First-principles data

| Crystal | Space group | Case | Functional | Remark | Result | lab value |
|---|---|---|---|---|---|---|
| CaO3Se | P2_1/c, No. 14 | - | DD-r2SCANH with spin-orbit coupling | - | E_g^dir − E_g (DD-r2SCANH) 0.27 eV | - |
| natisite-type Li2O5SiTi | - | - | r2SCAN+rVV10 | - | energy separation to the next conduction band at the CBM 0.00 eV; minimum VB1–VB2 splitting over states near the VBM 0.63 eV; effective hole mass m_h* along the direction of smallest mass 1.30 m_0; hole effective mass in the heaviest direction 2.90 m_0; depth of the highest opposite-spin valence state below the valence band maximum 0.00 eV; splitting between the top two valence bands at the VBM 0.83 eV | - |
| AlFe2Y | P6_3/mmc, No. 194 | - | r²SCAN | - | average volume per atom 16.6 Å³ per atom | - |
| NiGa15Si8Te8 | C2 | - | r2SCANh | - | average volume per atom 25.1 Å³ per atom | - |
| GeRu2Ti | Fm-3m, No. 225 | (110) surface | r2SCAN+rVV10 | - | E_surf 2.75 J/m^2 | - |
| Ba3NbO15Ta4 | P4/mbm, No. 127 | neutral O monovacancy, O-rich regime | r²SCAN | - | formation enthalpy 6.17 eV | - |
| HO2Tl | Pmn2_1, No. 31 | - | r²SCAN | - | formation energy -0.87 eV/atom | - |
| MoO24Sn11 | Pmmm, No. 47 | - | r²SCAN | - | average volume per atom 12.1 Å³ per atom | - |
| Al2DySi2 | P-3m1, No. 164 | - | r²SCAN | 4f moments left out | magnetization M 0.00 μ_B/atom | - |
| Ta11Ir4 | P42/mnm | - | GGA-PBEsol | - | average volume per atom 16.7 Å³ per atom | - |
| N6Sr5Ti2 | C2/c, No. 15 | - | HSE06 | - | formation energy -1.10 eV/atom | - |
| Mg2Al2Se4S | P-3m1 | - | r²SCAN | - | ε_∞ (r2SCAN) 5.20 | - |
| Ga4GeSb2Te | I-4 | - | r²SCAN | - | compression modulus 53 GPa | - |
| KMgSb | P4/nmm, No. 129 | (001) surface | r2SCAN+rVV10 | - | E_surf 0.22 J/m^2 | - |
| Ge2Pt3 | Cmcm, No. 63 | (111) surface | r²SCAN | - | work function φ 5.04 eV | - |
| Ba2Nb5O9 | P4/mmm, No. 123 | C at an interstitial site | r²SCAN | - | E_b of one added C atom -0.11 eV; relaxation volume Ω_rel of an interstitial carbon atom 7.4 Å^3; difference in total cell magnetic moment (with minus without one interstitial C atom) 0.00 Bohr magnetons | - |
| BaO6SrWZn | F-43m, No. 216 | - | HSE06 | - | theoretical electronic band gap 4.59 eV | BaO6SrWZn (Fm-3m): band gap = 3.5 eV (powder, 295 K, diffuse reflectance) |
| Y2MnSi2 | C2/m | (001) surface | r²SCAN | - | work function φ 3.24 eV | - |
| InSc | I4_1/amd, No. 141 | - | r²SCAN | - | magnetization M 0.00 μ_B/atom | - |
| Ni2Ta3 | I4/mmm, No. 139 | (107) surface, spin polarisation off | r²SCAN | - | work function φ 4.53 eV | - |
| Li2O4PbSr | I-42m, No. 121 | (001) surface | r²SCAN | - | E_surf 0.78 J/m^2 | - |
| O6SnSrTe | P312, No. 149 | - | r²SCAN | - | magnetization M 0.00 μ_B/atom | - |
| CSi3Ti5 | P6_3/mcm, No. 193 | - | GGA-PBEsol | - | formation energy -0.90 eV/atom | - |
| Co3Te8 | R-3, No. 148 | - | r²SCAN | - | crystallographic density D_x 7.69 g/cm³; decomposition energy (negative if stable) 39 meV per atom; E_coh per atom 3.04 eV/atom; density of states at the Fermi level 0.18 per eV per atom | - |